When CdI2-type MgI2 (-1% biaxial strain in the (0001) plane) is calculated with PBE+D3(BJ), the volume is 33.0 Å³/atom. In experiments on unstrained MgI2 (P-3m1), the volume is 34.18 Å³/atom (150 K, diffraction).